DFT results

InGaSSe (R3m, rhombohedral) ((0001) in-plane biaxial strain of +1.6%, no out-of-plane cell relaxation) was studied in GW (G₀W₀@r2SCAN), where its calculated electronic band gap equals 1.5 eV. WAl5 (R32, rhombohedral) was studied in LDA+SOC, where its density of states N(E) averaged over approximately EF ± 0.2 eV equals 0.258 states/eV per atom. Ba5Mg (C2/m, monoclinic) was studied in HISS, where its elastic Debye temperature θD equals 117.4 K. Within r2SCAN+rVV10, Cd4HgSeTe4 (I4mm, tetragonal) is found to have a calculated electronic band gap of 0.0 eV. Within r2SCAN, Ba2Cu2Cd2Te5 (P1, triclinic) (0.5 GPa) is found to have a hole effective mass (harmonic mean over directions) of 0.416 mₑ. RbBaP (F-43m, cubic) (lattice parameters set to KBaP values) was studied in HSE06+BSE, where its binding energy Eb of the lowest-energy direct exciton equals 0.339 eV. RbCeS2 (R-3m) was studied in HSE06, where its magnetization M equals 0.2 μB per atom. Within PBEsol, Rb3SbF6 (R3, rhombohedral) (+2% isotropic strain within the (0001) plane) is found to have a V/N of 21 Å^3/atom. NpSn3 (P4/mmm, tetragonal) was studied in PBEsol, where its ρ equals 10.33 g/cm3, its ⟨dNN⟩ equals 3.224 Å, its a equals 4.586 Å, its c equals 4.534 Å and its average nearest-neighbor distance at the 12-coordinate Sn site equals 3.230 Å. Na2BaSrB2O6 (Cm) was studied in LDA, where its calculated electronic band gap equals 3.6 eV. Within PBEsol, MgPtNiIn (F-43m, cubic) (4 GPa) is found to have a density of states N(E) averaged over approximately EF ± 0.2 eV of 0.496 states/eV per atom and a ⟨vF⟩ of 6.828 10⁵ m/s. Within PET-MAD-S 1.6 (machine-learned potential), KCd2Hg2P3 (R-3m) is found to have a Hill-averaged shear modulus GH of 22.60 GPa, a VRH Young's modulus of 57.85 GPa, a C11 of 103.1 GPa, a C12 of 45.94 GPa, a C13 of 18.17 GPa and a C33 of 54.64 GPa. Ca3Sc3Sn2TaO14 (P321, trigonal) (6 GPa) was studied in HSE06+BSE, where its binding energy Eb of the lowest-energy direct exciton equals 0.615 eV, its optical gap (lowest bright exciton) equals 4.191 eV and its index of refraction at 589 nm (excitons included) equals 2.031. Within BLYP, PbGe3 (P-4m2, tetragonal) (+1% isotropic strain within the (110) plane) is found to have a calculated electronic band gap of 0.0 eV. Within PBEsol, Cu2InSn (Pmc21) (remark: doubtful) is found to have a density of states N(E) averaged over approximately EF ± 0.2 eV of 0.348 states/eV per atom. Within PET-OMat-S (machine-learned potential), ScRhSnAl4 (P4/mmm, tetragonal) is found to have a frequency of the lowest Γ-point optical mode (negative values denote imaginary frequencies) of 106.6 1/cm. Within MACE-MPA-0 (machine-learned potential), B5P2AsSb2 (P1) (P1 order with 67% unlike pairs) is found to have a V/N of 15 Å^3/atom. Measurements on unstrained Fe0.25Ni0.75 (Pm-3m) find an ordered moment of 3.1 μB (single crystal, for Fe, 300 K, atomically ordered, neutron scattering). Measurements on unstrained FeNi3 (Pm-3m) find a magnetic anisotropy constant of -0.0025 MJ/m³ (K1, atomically ordered). Within PBEsol, FeNi3 (I4/mmm, tetragonal) (lattice parameters set to FePd3 values) is found to have a density of states N(E) averaged over approximately EF ± 0.2 eV of 1.282 states/eV per atom, a ⟨vF⟩ of 2.086 10⁵ m/s, a spin polarization near the Fermi level of -71.10 %, a largest local spin magnetic moment μ_spin of 3.087 μ_B, an E_MCA (positive: easy axis, negative: easy plane) of -0.078 meV/atom and a magnetocrystalline anisotropy constant K (K > 0 for an easy axis) of -0.894 MJ/m³. Within PET-MAD-S 1.6+D3(BJ) (machine-learned potential), Li2MgCl4 (Cmmm) is found to have a frequency of the lowest Γ-point optical mode (negative values denote imaginary frequencies) of 116.8 1/cm. SbCl5 (P21/c, monoclinic) was studied in rVV10, where its electron effective mass equals 0.72 mₑ. NaBaAgSnS4 (I-4, tetragonal) was studied in WC, where its V/N equals 25 Å^3/atom. Within r2SCAN, Ga2Mg5Bi (I4/mmm, tetragonal) is found to have an a of 6.303 Å, a c of 8.649 Å, a ρ of 4.543 g/cm3, a ⟨dNN⟩ of 3.105 Å, a shortest Mg–neighbor distance in the first coordination shell of 3.105 Å and a maximum distance from Mg to its first-shell neighbors of 3.151 Å. Sr4BaS5 (I4/mmm) was studied in PBEsol, where its calculated smallest valence-to-conduction band gap at the same k-point equals 2.174 eV. When unstrained C7H11NO5 (P-1) is measured, the volume is 9.05 Å³/atom (295 K, diffraction). C7H11NO5 (P-1, triclinic) ([010] axis strained uniaxially by -1%) was studied in SevenNet-l3i5+D3(BJ) (machine-learned potential), where its V/N equals 8 Å^3/atom.